First-principles data

F3 K2 Rb1 (space group Immm) / PET-MAD-S 1.6 (machine-learned potential) / B0 27 GPa
Ca1 Cu2 Se2 (space group P-3m1) / DFT-r2SCAN / calculated Eg (direct) 1.174 eV
Ga2 In3 P2 Sb3 (space group C2), +1.6% biaxial strain in the (010) plane, other dimensions held / r2SCAN+D3(BJ) / energy difference ΔE with respect to the unstrained lattice 5.705 meV per atom / average in-plane stress (σxx + σyy)/2 (tensile > 0) 1.957 GPa
Ca2 Ge1 O4 (space group Pbam) / SevenNet-0 (machine-learned potential) / Hill shear modulus 63.33 GPa / VRH-averaged elastic modulus E 162.6 GPa / νH 0.284 / longitudinal wave velocity of the polycrystalline aggregate 7.076 km/s / polycrystalline shear wave velocity 3.887 km/s / θD from elastic constants 559.3 K
In1 La1 S2 (space group P63/mmc) / DFT-PBEsol / average electron effective mass 0.66 m0
As1 In4 N1 P1 Sb1 (space group I-4) / DFT-HSE06 / excess enthalpy over a mechanical mixture of I-4 In4NPAs2 and I-4 In4NPSb2 -3.009 meV per atom
N3 W1 Y1 (space group R3c), at 2.5 GPa / DFT-HSE06 / calculated bandgap 2.5 eV
Al2 In2 N1 Sb3 (space group Pmm2) / DFT-r2SCAN / density 5.316 g/cm3 / average nearest-neighbor distance 2.486 Å / unit-cell parameter a 4.055 Å / unit-cell parameter b 4.332 Å / unit cell dimension c 11.79 Å / ⟨d⟩ from the N site to its 4 NNs 2.241 Å
KZrF5 (space group Immm) / DFT-PBEsol / Hill shear modulus 12.12 GPa / VRH-averaged elastic modulus E 31.79 GPa / νH 0.311 / longitudinal wave velocity of the polycrystalline aggregate 4.092 km/s / polycrystalline shear wave velocity 2.143 km/s
Cd3 Se5 Sn3 Te1 (space group P3m1), on the lattice of Cd3Zn3Se5Te / DFT-r2SCAN / average nearest-neighbor distance 2.669 Å / ⟨d⟩ from the Sn site to its 4 NNs 2.802 Å
ordered Zr0.25Ti0.75Te2 (space group R-3m) / DFT (LDA) / formation energy -0.7 eV/atom
ordered Sn0.375Ge0.625 (space group P-4m2), -0.75% biaxial strain in the (110) plane / HISS (remark: doubtful) / calculated bandgap 0.3 eV
Cu3 La2 O6 Y1 (space group C2/m) / DFT-HSE06 / calculated bandgap 3.8 eV
Cd3 Se4 Sn2 Te1 (space group R3m) / PET-OMAD-S (machine-learned potential) / Hill shear modulus 22.51 GPa / VRH-averaged elastic modulus E 59.58 GPa / single-crystal elastic constant C11 84.44 GPa / single-crystal elastic constant C12 39.08 GPa / single-crystal elastic constant C13 45.18 GPa / single-crystal elastic constant C33 77.86 GPa
ordered MgTe0.2Se0.8 (space group Immm) / MGGAC / orientationally averaged effective hole mass (harmonic average) 0.504 m0
BiCrO3 (space group R3c) / LAK / max. atomic spin moment ms 2.794 Bohr magnetons [experiment: BiCrO3 (C2/c): ordered moment 2.55 μB (for Cr, by neutron diffraction)]
1T-SnSe2 (space group P-3m1) / r2SCAN+D3(BJ) / average volume per atom 26 Å^3/atom [experiment: volume 25.73 Å³/atom (diffraction)]
Pb6 S5 Te1 (space group C2/m) / DFT-PBEsol / average volume per atom 27 Å^3/atom
NbAs2 (space group C2/m), +1% biaxial strain in the (001) plane / PET-OMat-S+D3(BJ) (machine-learned potential) / lowest ω_opt(Γ) (< 0 if imaginary) 123.9 cm⁻¹
Au2 Hf1 Sr1 (space group P4/mmm) / SevenNet-l3i5 (machine-learned potential) / average volume per atom 23 Å^3/atom
La5Ag (space group P4/mmm) / MS-B86bl / D(E) averaged from about 0.2 eV below to about 0.2 eV above EF 1.471 states/eV per atom
Nb3 Ni8 V1 (space group Immm) / PET-OMat-S (machine-learned potential) / average volume per atom 13 Å^3/atom
Al3 Cu4 Mo1 (space group P4/mmm) / vdW-DF-cx (remark: doubtful: it includes the strain energy of another functional's geometry) / formation energy -0.1 eV/atom
ordered GeS0.25Se0.75 (space group R-3m) / DFT-PBEsol / lowest ω_opt(Γ) (< 0 if imaginary) -81.78 cm⁻¹
CsLiAu2F8 (space group Imm2) / DFT (LDA) / calculated bandgap 1.9 eV
Ag2 I4 Li1 Na1 (space group I-42m) / PET-MAD-S 1.6 (machine-learned potential) / single-crystal elastic constant C44 4.90 GPa / highest Γ-point phonon frequency of the simulation cell 273.7 cm⁻¹ / excess enthalpy over a mechanical mixture of I-42m LiAg3I4 and I-42m LiNa3I4 2.642 meV per atom / νH 0.411 / longitudinal wave velocity of the polycrystalline aggregate 2.346 km/s / polycrystalline shear wave velocity 0.913 km/s
Ag1 Pt2 Ti1 (space group I4/mmm) / HSEsol (remark: without LO-TO splitting) / highest Γ-point phonon frequency 237 cm⁻¹
Ba6 Bi1 Br3 Sb2 (space group C2/m) / DFT-PBEsol (remark: doubtful) / mean clamped-ion dielectric constant 7.546 / zero-frequency electronic refractive index (directional average) 2.747
Ca3ZnO4 (space group Cmmm), -2.4% uniaxial strain along [001], other dimensions held / DFT-r2SCAN / lowest ω_opt(Γ) (< 0 if imaginary) -38.05 cm⁻¹ / mean clamped-ion dielectric constant 3.858 / zero-frequency electronic refractive index (directional average) 1.964
Br4 Fr2 I1 Sb1 (space group I4mm) / MS0 / average volume per atom 46 Å^3/atom
TiMoN (space group Imma) / HSEsol / D(E) averaged from about 0.2 eV below to about 0.2 eV above EF 0.442 states/eV per atom
Sc2 Zn2 Zr1 (space group I4/mmm) / SevenNet-l3i5 (machine-learned potential) / B0 68 GPa